DFT results

K3Fe4S8 (C2)
functional: r²SCAN
largest atomic moment: 3.12 μB
magnetisation: 0.00 T
size of the spin polarisation at Fermi level: 0.0 %
lead of parallel spins over the best other order: -431 meV per magnetic atom

MoTcO₄Cl₂ (P2₁/m)
functional: r2SCAN+rVV10
largest atomic moment: 1.54 μB
magnetisation: 0.00 T
lead of parallel spins over the best other order: -55 meV per magnetic atom

NaTiF₄ (P2₁/c)
functional: r2SCAN+rVV10
largest atomic moment: 0.68 μB
magnetisation: 0.00 T
lead of parallel spins over the best other order: -4 meV per magnetic atom

Li2AlCrS4 (P-3m1)
functional: GGA-PBE
largest atomic moment: 2.56 μB
magnetisation: 0.00 T
lead of parallel spins over the best other order: -38 meV per magnetic atom

Bi₂CoTcO₆ (P2₁/c)
functional: r²SCAN
largest atomic moment: 2.50 μB
magnetisation: 0.00 T
lead of parallel spins over the best other order: -47 meV per magnetic atom

Mg₂Ni₂MnF₁₀ (P4₂/mnm)
functional: r2SCAN+U
remark: the magnetic order is undecided
largest atomic moment: 4.24 μB
magnetisation: 0.00 T
lead of parallel spins over the best other order: -5 meV per magnetic atom

LaCo₄B (P6/mmm)
functional: GGA-PBE
largest atomic moment: 1.66 μB
magnetisation: 0.51 T
size of the spin polarisation at Fermi level: 69 %
lead of parallel spins over the best other order: 26 meV per magnetic atom
measured: saturation moment per atom = 0.533 μB (CeCo4B type)

NiFeVO₄ (Imma)
functional: r2SCAN+U
largest atomic moment: 3.72 μB
magnetisation: 0.16 T
lead of parallel spins over the best other order: -149 meV per magnetic atom
measured: NiFeVO4 (spinel, Fd-3m): saturation moment per atom = 0.1 μB (0 K)

NiV4S8 (C2/m)
functional: GGA-PBEsol
remark: the magnetic order is undecided
largest atomic moment: 0.37 μB
magnetisation: 0.08 T
size of the spin polarisation at Fermi level: 9 %
lead of parallel spins over the best other order: 3 meV per magnetic atom

CsCu₃CdF₁₂ (R3m)
functional: r²SCAN
largest atomic moment: 1.17 μB
magnetisation: 0.00 T
lead of parallel spins over the best other order: -113 meV per magnetic atom

Cs2NpBr6 (Fm-3m)
functional: r2SCAN+rVV10
largest atomic moment: 2.96 μB
magnetisation: 0.00 T
lead of parallel spins over the best other order: -1 meV per magnetic atom

austenitic Ni₂FeGa
functional: r²SCAN
largest atomic moment: 3.09 μB
magnetisation: 0.94 T
size of the spin polarisation at Fermi level: 61 %
lead of parallel spins over the best other order: 49.2 meV per magnetic atom
measured: Ni2FeGa (orthorhombic martensite): saturation moment per atom = 0.792 μB (5 K)

SrGdCuTe₃ (Cmcm)
functional: r²SCAN
largest atomic moment: 7.02 μB
magnetisation: 0.00 T
lead of parallel spins over the best other order: -1 meV per magnetic atom

NaOs₂O₆ (Fm3̄m)
functional: r²SCAN
largest atomic moment: 0.53 μB
magnetisation: 0.00 T
size of the spin polarisation at Fermi level: 0.0 %
lead of parallel spins over the best other order: -29 meV per magnetic atom

NiVSe (Pnma)
functional: GGA-PBE
largest atomic moment: 1.65 μB
magnetisation: 0.00 T
size of the spin polarisation at Fermi level: 0.0 %
lead of parallel spins over the best other order: -40 meV per magnetic atom

Sr2La2Fe4O11 (Amm2)
functional: PBE+U
largest atomic moment: 3.76 μB
magnetisation: 0.00 T
lead of parallel spins over the best other order: -325 meV per magnetic atom

K2NiCoCl6 (P21/m)
functional: r2SCAN+U+rVV10
remark: the magnetic order is undecided
largest atomic moment: 2.66 μB
magnetisation: 0.05 T
lead of parallel spins over the best other order: -1 meV per magnetic atom

FeZrI₄Br₂ (C2/m)
functional: r2SCAN+U
largest atomic moment: 3.58 μB
magnetisation: 0.00 T
lead of parallel spins over the best other order: -3 meV per magnetic atom

spinel FeInCrS₄
functional: r²SCAN
remark: the magnetic order is undecided
largest atomic moment: 3.32 μB
magnetisation: 0.00 T
lead of parallel spins over the best other order: -103 meV per magnetic atom

NaFeCoAs₂ (P2₁/m)
functional: GGA-PBE
largest atomic moment: 1.70 μB
magnetisation: 0.00 T
size of the spin polarisation at Fermi level: 0.0 %
lead of parallel spins over the best other order: -34 meV per magnetic atom

CsCoO2 (Cmce)
functional: r2SCAN+rVV10
largest atomic moment: 2.59 μB
magnetisation: 0.00 T
lead of parallel spins over the best other order: -180 meV per magnetic atom
measured: ordered moment = 2.628 μB (for Co, 300 K, neutron powder diffraction)

Mn4Bi3Sb (P-6m2)
functional: r²SCAN
largest atomic moment: 4.10 μB
magnetisation: 0.96 T
size of the spin polarisation at Fermi level: 16 %
lead of parallel spins over the best other order: 28 meV per magnetic atom

BeMn(OH)₄ (P2₁)
functional: GGA-PBE
largest atomic moment: 3.88 μB
magnetisation: 0.00 T
lead of parallel spins over the best other order: -68 meV per magnetic atom

CrSeI (I4₁md)
functional: r²SCAN
largest atomic moment: 3.01 μB
magnetisation: 0.44 T
lead of parallel spins over the best other order: 48 meV per magnetic atom

YFeB (P4/nmm)
functional: r2SCAN+rVV10
remark: the magnetic order is undecided
largest atomic moment: 1.77 μB
magnetisation: 0.40 T
size of the spin polarisation at Fermi level: 34 %
lead of parallel spins over the best other order: 0.0 meV per magnetic atom

Cs₂AgMnF₆ (I4/mmm)
functional: r²SCAN
largest atomic moment: 3.28 μB
magnetisation: 0.27 T
lead of parallel spins over the best other order: 5 meV per magnetic atom

Cd₂MnUO₆ (C2/c)
functional: r2SCAN+U
remark: the magnetic order is undecided
largest atomic moment: 4.19 μB
magnetisation: 0.41 T
lead of parallel spins over the best other order: 0.0 meV per magnetic atom

Ca₂FeAlO₅ (P1)
functional: r²SCAN
largest atomic moment: 3.84 μB
magnetisation: 0.00 T
lead of parallel spins over the best other order: -71.7 meV per magnetic atom

K₂AgCuF₆ (P2₁/c)
functional: r²SCAN
largest atomic moment: 1.03 μB
magnetisation: 0.00 T
lead of parallel spins over the best other order: -49.9 meV per magnetic atom

Cs₂AgFe₂O₃ (P6₃/m)
functional: r²SCAN
largest atomic moment: 3.31 μB
magnetisation: 0.00 T
lead of parallel spins over the best other order: -348 meV per magnetic atom

Li₅Fe₂Al₃O₁₀ (C2/m)
functional: r2SCAN+U
largest atomic moment: 3.98 μB
magnetisation: 0.00 T
lead of parallel spins over the best other order: -6 meV per magnetic atom

LaNi2SbO6 (C2/m)
functional: r2SCAN+rVV10
largest atomic moment: 1.63 μB
magnetisation: 0.00 T
lead of parallel spins over the best other order: -2 meV per magnetic atom